{"formula": "NaSbTe2", "sg": "Fdd2, no. 43", "xc": "PET-OMat-S (machine-learned potential)", "volume [Å³/atom]": 34}
{"formula": "Cr-Co compound Cr3Co", "sg": "Pm-3n, no. 223", "xc": "HSEsol", "remark": "doubtful", "volume [Å³/atom]": 11}
{"formula": "Nb-Mo-Co compound Nb5MoCo4", "sg": "P4/mmm, no. 123", "xc": "SevenNet-l3i5 (machine-learned potential)", "volume [Å³/atom]": 15}
{"formula": "chalcopyrite copper gallium ditelluride", "xc": "PET-OMAD-S (machine-learned potential)", "volume [Å³/atom]": 27}
{"formula": "MoPO5", "sg": "C2/c", "case": "at 2 GPa", "experiment": "MoPO5 (Cc) at ambient pressure: volume = 12.23 Å³/atom (300 K, diffraction)", "xc": "DFT-PBEsol", "volume [Å³/atom]": 12}
{"formula": "double perovskite MoMgBa2O6", "xc": "PET-OMat-S+D3(BJ) (machine-learned potential)", "volume [Å³/atom]": 13}
{"formula": "B6P3BiSb2", "sg": "P3m1, no. 156", "xc": "DFT-PBEsol", "volume [Å³/atom]": 15}
{"formula": "Sr2RuFeO6 (strontium ruthenium iron oxide)", "sg": "C2/m, no. 12", "case": "+1% [100] uniaxial strain", "xc": "DFT-r2SCAN", "volume [Å³/atom]": 12}
{"formula": "Pb2SeTe", "sg": "P4/mmm, no. 123", "xc": "GFN1-xTB (tight binding)", "volume [Å³/atom]": 28}
{"formula": "Y2Pd5Si2 (yttrium palladium silicide)", "sg": "P4/mmm, no. 123", "xc": "SevenNet-l3i5 (machine-learned potential)", "volume [Å³/atom]": 18}
{"formula": "W4Ge3Si5", "sg": "Cm, no. 8", "case": "(010) in-plane biaxial strain of +3.6%", "xc": "PET-MAD-S 1.6 (machine-learned potential)", "volume [Å³/atom]": 15}
{"formula": "Nb-Ta compound Nb3Ta7", "sg": "C2/m, no. 12", "xc": "DFT-r2SCAN", "volume [Å³/atom]": 18}
{"formula": "MgCd3S3Se", "sg": "Fmm2", "xc": "DFT-r2SCAN", "volume [Å³/atom]": 20}
{"formula": "In5PSb4", "sg": "I-4", "case": "at 3 GPa", "xc": "DFT-PBEsol", "volume [Å³/atom]": 31}
{"formula": "Co-Pt-Pd compound Co6PtPd", "sg": "Cm, no. 8", "xc": "EAM (force field)", "volume [Å³/atom]": 12}
{"formula": "WGaCl6 (tungsten gallium chloride)", "sg": "F-43m, no. 216", "xc": "r2SCAN+SOC", "volume [Å³/atom]": 28}